At the PBE+D3(BJ) level, TaWS2Se2 [P3m1] shows a theoretical density of 8.398 g/cm3, an average distance from each atom to its closest neighbor of 2.479 Å, a lattice constant a of 3.290 Å, a lattice constant c of 12.38 Å and an avg. NN distance at the W site (6 neighbors) of 2.486 Å.

At the DFT-PBE level, CoAsP [P21] (-3.6% biaxial strain in the (001) plane) shows a maximum first-shell bond length around phosphorus of 2.421 Å.

According to DFT-PBEsol, D022 MoAl3 has a lattice constant a of 3.775 Å, a lattice constant c of 8.317 Å, a theoretical density of 4.955 g/cm3, an average distance from each atom to its closest neighbor of 2.670 Å, a d_min(Mo–first shell) of 2.670 Å and a maximum first-shell bond length around molybdenum of 2.808 Å.

At the DFT-PBE level, L10 NiFe (+1% biaxial strain in the (001) plane) shows a net magnetization of 1.68 μ_B/atom. When unstrained NiFe (alloy, Fm-3m) is measured, the saturation moment per atom is 1.64 μB (magnetic induction).

According to DFT-PBE, zinc-blende ZnS [F-43m] has a compression modulus of 69 GPa. Experimentally, it has a bulk modulus of 77.1 GPa.

According to DFT-PBE, Ta3GeSi5 [Cm] (on the lattice of W3GeSi5) has a density of electronic states g(E) within roughly 0.2 eV on either side of the Fermi level of 0.270 states/eV per atom.

According to PET-MAD-S 1.6 (machine-learned potential), chalcopyrite AgInSe2 [I-42d] has a V/N of 28.0 Å³ per atom. Measurements on it find a volume of 27.27 Å³/atom (diffraction).

According to DFT-HSE06, a two-dimensional crystal of CuGaBr4 (+1% biaxial strain in its plane) has a computed E_gap of 1.80 eV.